Simulation summary

In experiments on SnIrTa (F-43m), the smallest direct gap is 2.4 eV (powder, diffuse reflectance). half-Heusler SnIrTa was studied in r2SCAN, where its theoretical smallest direct gap equals 1.86 eV. Within r2SCAN+rVV10, monoclinic ordered AlSb₀.₈P₀.₂ (space group Cc) is found to have an average volume per atom of 27.1 Å3/atom. Within r2SCAN+DMFT at 600 K, KCr4O8 (space group I4/m) (double counting: following, bands: r2scan, kelvin: 600) is found to have a magnetic-ion PDOS normalized to the total DOS at the poorer DMFT gap edge (0 when the gap is absent or determined by a wide band) of 0.00 %. rhombohedral Fe₃Ni₃O₈ (space group R3̄m) was studied in r2SCAN, where its max. atomic moment equals 3.75 Bohr magnetons, its spontaneous magnetization equals 0.00 T, its magnitude of the spin polarization at the Fermi level equals 100 % and its FM stabilisation energy against the most favourable competing order equals -248 meV per magnetic atom. Within r2SCAN+rVV10, FeSnSe3 (space group P21/m) is found to have a max. atomic moment of 3.22 Bohr magnetons, a spontaneous magnetization of 0.00 T, a magnitude of the spin polarization at the Fermi level of 0.00 % and a FM stabilisation energy against the most favourable competing order of -130 meV per magnetic atom. monoclinic Cd₂BiK₃O₆ (space group C2/m) was studied in derived from G0W0@HSE06, where its one-shot GW bandgap correction ΔEg on top of HSE06 equals 0.87 eV. monoclinic Ti₂O₃ (space group P2₁) was studied in r2SCAN+U, where its magnetic moment equals 0.40 Bohr magnetons per atom. Within HSE06 with spin-orbit coupling, hexagonal SnHgK₂ (space group P6₃/mmc) is found to have an Eg,dir − Eg (HSE06+SOC) of 0.12 eV, a spin–orbit lowering of the HSE06 gap Eg of -0.37 eV and a HSE06 band gap without SOC of 0.00 eV. When Ga (Cmce) is measured, the cohesive energy is 276 kJ/mol, or 2.86 eV per atom (heat of atomization). When Ga (orthorhombic, Cmce) is measured, the density is 5.9 g/cm³ (293 K). Ga (space group Cmcm) was studied in r2SCAN, where its calculated density equals 5.78 g/cm^3, its cohesive energy of the solid equals 2.83 eV per atom and its electronic DOS g(EF) equals 0.157 per eV per atom. Within r2SCAN, rhombohedral Al₃MnY₂ (space group R3̄m) is found to have a bulk modulus K of 79 GPa. Pt9SiP20 (space group P21/c) was studied in r2SCAN+rVV10, where its calculated density equals 8.55 g/cm^3 and its cohesive energy of the solid equals 5.09 eV per atom. Within r2SCAN, tetragonal Pd₅FeAs (space group P4/mmm) is found to have a magnetic moment of 0.00 Bohr magnetons per atom. Within r2SCAN, tetragonal InCr₂Si (space group P4/nmm) is found to have a formation energy per atom of 0.08 eV per atom. the tetragonal MgBaSbF(001) surface (space group P4/nmm) was studied in r2SCAN, where its specific surface energy equals 0.71 J/m². Within r2SCAN, the cubic SrO(221) surface (space group Pm3̄m) (remark: perhaps lowered by a distortion) is found to have a specific surface energy of 0.81 J/m². tetragonal VAl₂O₄ (space group P4₁22) was studied in r2SCAN, where its max. atomic moment equals 2.04 Bohr magnetons, its spontaneous magnetization equals 0.00 T and its FM stabilisation energy against the most favourable competing order equals -313 meV per magnetic atom. Within r2SCAN, monoclinic Fe₂MnV₄ (space group C2/m) is found to have a formation energy per atom of -0.05 eV per atom. VCu3P2 (space group P-4m2) was studied in r2SCAN+rVV10, where its magnetic moment equals 0.32 Bohr magnetons per atom. Within r2SCAN, TiCo5Bi (space group P3) (remark: the magnetic order is undecided) is found to have a max. atomic moment of 1.96 Bohr magnetons, a spontaneous magnetization of 0.88 T, a magnitude of the spin polarization at the Fermi level of 51 % and a FM stabilisation energy against the most favourable competing order of 0.0 meV per magnetic atom. Within a test of r2SCAN+U's magnetic order (no splitting calculated), tetragonal Nb₂CrO₆ (space group P4₂/mnm) is found to have a HSE06 mean altermagnetic band splitting of 0.000 eV. rhombohedral Zr₈C₅ (space group R3̄m) was studied in r2SCAN, where its calculated density equals 6.27 g/cm^3, its cohesive energy of the solid equals 7.26 eV per atom and its electronic DOS g(EF) equals 0.299 per eV per atom. Within r2SCAN+U+rVV10, orthorhombic TiSbO₂ (space group Pmc2₁) is found to have an average volume per atom of 15.3 Å3/atom. Within r2SCAN, rhombohedral Ni₄Co₃Ge (space group R3̄m) is found to have a max. atomic moment of 1.77 Bohr magnetons, a spontaneous magnetization of 0.95 T, a magnitude of the spin polarization at the Fermi level of 70 % and a FM stabilisation energy against the most favourable competing order of 49 meV per magnetic atom. Within r2SCAN, trigonal FeMn₂V₃ (space group P3̄m1) is found to have a magnetic moment of 0.20 Bohr magnetons per atom. orthorhombic Ru₂CoY₂ (space group Cmce) was studied in r2SCAN, where its modulus of elasticity in shear equals 25 GPa and its Young modulus equals 70 GPa. Within PBEsol+DMFT at 600 K with a fixed double counting, paramagnetic, orthorhombic AlFe₂₄Ti₆Si₁₇ (space group Immm) (double counting: fixed, bands: pbesol, kelvin: 600) is found to have a paramagnetic DMFT band gap of 0.0 eV, a DMFT mass enhancement of 1.20, a DMFT-calculated electronic heat capacity coefficient per f.u. of 9.6 mJ/(mol K²), a DMFT long-time local moment along one axis in the paramagnetic state, maximum over sites of 0.07 Bohr magnetons and a max. local √⟨m_z²⟩ (DMFT) of 1.58 Bohr magnetons. Within r2SCAN+rVV10, monoclinic InAg₂SbO₆ (space group P2/m) is found to have an average volume per atom of 12.9 Å3/atom. Within r2SCAN+rVV10, the trigonal Fe₈NbZr₂Sc(011̄3) surface (space group P3m1) is found to have a specific surface energy of 2.67 J/m². tetragonal Ga₂Ir₄CoMn₂Zr (space group P4/mmm) was studied in r2SCAN, where its average volume per atom equals 14.2 Å3/atom. Within r2SCAN, the rhombohedral Ti₅Hf₂(101̄7) surface (space group R3̄m) is found to have a specific surface energy of 1.86 J/m². Within HSE06, tetragonal ordered PtSe₀.₅S₀.₅ (space group P4̄m2) is found to have a formation energy per atom of -0.55 eV per atom. Within r2SCAN, WFeSi (space group F-43m) is found to have a formation energy per atom of -0.16 eV per atom.